Simulation summary

ZrTe2 [P-3m1, No. 164]; PBE (remark: doubtful: it includes the strain energy of another functional's geometry); formation energy: -0.9 eV/atom; vs observed: formation enthalpy = -294.1 kJ/mol (powder, 298.15 K, fluorine combustion calorimetry)
Sr2ZrTiO6 [I4/m, No. 87]; PBE (remark: doubtful: it includes the strain energy of another functional's geometry); energy relative to the Amm2 structure: -20.40 meV/atom